Calculated properties

Compound, Space group, Case, measured, Method, Result
tetragonal Sr₂SnO₄, P4₂/ncm, +1% uniaxial strain along [001], -, HSE06, a 5.763 Å; lattice parameter c 12.59 Å; density 5.684 g cm⁻³; average nearest-neighbor distance 2.162 Å; shortest bond length from Sn to its first coordination sphere 2.038 Å; longest center-to-vertex distance in the Sn coordination polyhedron 2.063 Å
CsB3S5, P1, -, -, HSE06, a 5.487 Å; unit-cell edge length b 6.073 Å; lattice parameter c 7.149 Å; density 2.488 g cm⁻³; average nearest-neighbor distance 2.008 Å; shortest bond length from Cs to its first coordination sphere 3.562 Å
cubic BaSrAgBi, F4̄3m, +2% biaxial strain in the (111) plane, -, r²SCAN, a 8.305 Å; density 6.287 g cm⁻³; average nearest-neighbor distance 3.499 Å; shortest bond length from Sr to its first coordination sphere 3.475 Å; longest center-to-vertex distance in the Sr coordination polyhedron 3.636 Å; (111) out-of-plane strain -1.403 %
trigonal Ni₂CuIn₂, P3̄m1, -, -, r²SCAN, a 4.149 Å; lattice parameter c 5.302 Å; density 8.624 g cm⁻³; average nearest-neighbor distance 2.521 Å; shortest bond length from Cu to its first coordination sphere 2.509 Å; longest center-to-vertex distance in the Cu coordination polyhedron 2.509 Å
tetragonal U₂Rh₂Sn, P4/mbm, +3% biaxial strain in the (001) plane, unstrained U2Rh2Sn (P4/mbm): a = 7.534 Å (X-ray diffraction), GGA-PBEsol, a 7.757 Å; lattice parameter c 3.348 Å; density 13.20 g cm⁻³; average nearest-neighbor distance 2.803 Å; shortest bond length from U to its first coordination sphere 2.747 Å; longest center-to-vertex distance in the U coordination polyhedron 2.888 Å
tetragonal WPt₄Ag₃, I4/mmm, -, -, r²SCAN, a 4.029 Å; lattice parameter c 15.76 Å; density 16.72 g cm⁻³; average nearest-neighbor distance 2.750 Å
tetragonal IrPtNi₂Al₄, I4mm, +3% uniaxial strain along [110], -, r²SCAN, a 4.110 Å; lattice parameter c 12.34 Å; density 9.769 g cm⁻³; average nearest-neighbor distance 2.540 Å; shortest bond length from Ir to its first coordination sphere 2.537 Å; longest center-to-vertex distance in the Ir coordination polyhedron 3.099 Å
tetragonal CuSnSb₂, I4̄2d, at 1.5 GPa, -, r²SCAN, a 6.139 Å; lattice parameter c 12.21 Å; density 6.144 g cm⁻³; average nearest-neighbor distance 2.583 Å; shortest bond length from Sb to its first coordination sphere 2.502 Å; longest center-to-vertex distance in the Sb coordination polyhedron 2.502 Å
tetragonal TaCo₂Al₅, I4/mmm, -, -, r²SCAN, a 3.893 Å; lattice parameter c 14.24 Å; density 6.675 g cm⁻³; average nearest-neighbor distance 2.475 Å
cubic perovskite BaNbO3, Pm-3m, at 3 GPa, "BaNbO3 (perovskite, Pm-3m) at ambient pressure: a = 4.085 Å (first of two samples, powder diffraction)", r²SCAN, a 4.078 Å; density 6.812 g cm⁻³; average nearest-neighbor distance 2.208 Å; shortest bond length from Ba to its first coordination sphere 2.884 Å; longest center-to-vertex distance in the Ba coordination polyhedron 2.884 Å; relative volume variation -1.558 %
Pd10Au2SeS, I4/mmm, +1% uniaxial strain along [001], -, r²SCAN, a 5.620 Å; lattice parameter c 14.19 Å; density 11.63 g cm⁻³; average nearest-neighbor distance 2.564 Å; shortest bond length from Se to its first coordination sphere 2.510 Å; longest center-to-vertex distance in the Se coordination polyhedron 2.510 Å
TiTa2Ge6, C222, -, -, r²SCAN, a 4.935 Å; unit-cell edge length b 8.573 Å; lattice parameter c 6.765 Å; density 9.810 g cm⁻³; average nearest-neighbor distance 2.656 Å; shortest bond length from Ge to its first coordination sphere 2.648 Å
rhombohedral TiSn₂S₃Se₃, R3, -, -, HSE06+D3, a 6.370 Å; lattice parameter c 18.52 Å; density 4.734 g cm⁻³; average nearest-neighbor distance 2.519 Å; shortest bond length from Se to its first coordination sphere 2.636 Å; longest center-to-vertex distance in the Se coordination polyhedron 2.665 Å
Y2Pt3PdGa2, P3m1, -, -, r²SCAN, a 4.349 Å; lattice parameter c 9.111 Å; density 11.23 g cm⁻³; average nearest-neighbor distance 2.694 Å
rhombohedral ordered Si₀.₂Ge₀.₈, R3̄m, at 4.5 GPa, -, HSE06, a 3.912 Å; lattice parameter c 47.86 Å; density 5.005 g cm⁻³; average nearest-neighbor distance 2.388 Å; shortest bond length from Si to its first coordination sphere 2.368 Å; longest center-to-vertex distance in the Si coordination polyhedron 2.368 Å
monoclinic HfTi₂Se₆, C2/m, -2.4% biaxial strain in the (001) plane, -, r²SCAN, a 12.33 Å; unit-cell edge length b 4.772 Å; lattice parameter c 8.353 Å; density 5.791 g cm⁻³; average nearest-neighbor distance 2.528 Å; shortest bond length from Ti to its first coordination sphere 2.485 Å